ordered AuGaS₀.₅Se₁.₅ (C2, monoclinic) | PET-OMat-S (machine-learned potential) | volume: 25.0 Å³/atom
Ti₃Cu₄Sn₂ (P6̄2m, hexagonal) | MACE-MPA-0 (machine-learned potential) | volume: 16.3 Å³/atom
YPtAuAg (I4̄m2, tetragonal), -0.5% uniaxial strain along [001] | MS-PBEl | volume: 18.5 Å³/atom
NbAu₅ (Cmmm, orthorhombic) | MACE-MPA-0 (machine-learned potential) (remark: doubtful: it relaxed to a cell whose proportions differ from the given one's by over 8%) | volume: 18.1 Å³/atom
NbCo₂Cu (Fm3̄m, cubic) | HSE06 hybrid DFT | volume: 12.1 Å³/atom
Ta₂W₄Mo (R3̄m, rhombohedral) | DFT (PBEsol) | volume: 16.1 Å³/atom
diiron silicide (Fe₂Si) (P3̄m1, trigonal), -0.5% biaxial strain in the (0001) plane | DFT (PBEsol) | volume: 10.3 Å³/atom
YSc₂InN₄ (P4mm, tetragonal) | DFT (PBEsol) | volume: 12.4 Å³/atom
Au₃Sn₂Pb (R32, rhombohedral) | HSE06 hybrid DFT | volume: 23.9 Å³/atom
TaAl₂ (P6₂22, hexagonal), at 10 GPa | r2SCAN meta-GGA | volume: 15.6 Å³/atom
InPO4 (F-43m) | DFT-LDA | volume: 21.9 Å³/atom; vs experiment: InPO4 (Cmcm): volume = 11.75 Å³/atom (diffraction)
ordered In₀.₂₅Ga₀.₇₅Sb₀.₂₅As₀.₇₅ (Amm2, orthorhombic), at 1 GPa | DFT (PBEsol) | volume: 25.0 Å³/atom
Rb₂Cd₂F₄BrCl (I4mm, tetragonal), at 0.5 GPa | DFT (PBEsol) | volume: 22.9 Å³/atom
NaCaP (P4/nmm, tetragonal) | DFT-LDA | volume: 26.6 Å³/atom
BeZnSeTe (R3m, rhombohedral) | r2SCAN meta-GGA | volume: 22.9 Å³/atom
B19 TiAu (Pmma), -2% biaxial strain in the (100) plane | r2SCAN meta-GGA | volume: 16.4 Å³/atom; vs experiment: unstrained TiAu (Pm-3m): volume = 17.23 Å³/atom (diffraction)
zirconium mononitride (ZrN) (P6̄2m, hexagonal) | r2SCAN meta-GGA | volume: 13.2 Å³/atom; vs experiment: ZrN (Fm-3m): volume = 11.99 Å³/atom (diffraction)
Mg₂NiCu₃ (R3̄m, rhombohedral) | LAK | volume: 14.3 Å³/atom
HfNi₅Al₄ (P4/mmm, tetragonal) | optB88-vdW | volume: 12.8 Å³/atom
ordered Cd₀.₈Hg₀.₂Se₀.₄Te₀.₆ (Imm2, orthorhombic) | HSE06 hybrid DFT | volume: 32.7 Å³/atom
B19 WIr (Pmma), +0.8% biaxial strain in the (001) plane | DFT (PBEsol) | volume: 14.9 Å³/atom; vs experiment: unstrained WIr (Pmma): volume = 14.78 Å³/atom (diffraction)
TlHBr₂ (I4/mcm, tetragonal) | r2SCAN meta-GGA | volume: 28.1 Å³/atom
KNi2Se2 (I4/mmm), at 8 GPa | HSE06 hybrid DFT | volume: 17.4 Å³/atom; vs experiment: KNi2Se2 (I4/mmm) at ambient pressure: volume = 20.49 Å³/atom (diffraction)
CuBiSe₂ (R3m, rhombohedral) | PBE0 | volume: 29.7 Å³/atom
CoPtAl₂ (Pmc2₁, orthorhombic) | optB88-vdW | volume: 14.0 Å³/atom
Ba₂HfFeO₆ (Fm3̄m, cubic) | HSE06 hybrid DFT | volume: 13.3 Å³/atom
ordered Ba₂Sb₀.₇₅As₀.₂₅ (Amm2, orthorhombic) | DFT (PBEsol) | volume: 39.7 Å³/atom
ordered AuAlSe₁.₅Te₀.₅ (C2, monoclinic), at 6 GPa | DFT-LDA | volume: 21.3 Å³/atom
Sr₃NbSn₂O₉ (P3̄m1, trigonal) | AM05 | volume: 14.1 Å³/atom
ruthenium(VIII) oxide (RuO₄) (I4̄2m, tetragonal), at 6 GPa | DFT-LDA | volume: 11.5 Å³/atom
BaAg2Sn2 (I4/mmm) | DFT (PBEsol) | volume: 26.0 Å³/atom; vs experiment: volume = 26.26 Å³/atom (diffraction)
monoclinic arsenic selenide, +1.5% biaxial strain in the (010) plane | r2SCAN+D3(BJ) | volume: 26.8 Å³/atom; vs experiment: unstrained As2Se3 (P21/c): volume = 25.62 Å³/atom (diffraction)